paraelectric hexagonal yttrium manganite by DFT-PBE -> V/N 12.7 Å^3/atom; vs observed: YMnO3 (P63cm): volume = 12.49 Å³/atom (diffraction)
NbTa₂N₃ [P-62m] by DFT-PBEsol -> V/N 11.2 Å^3/atom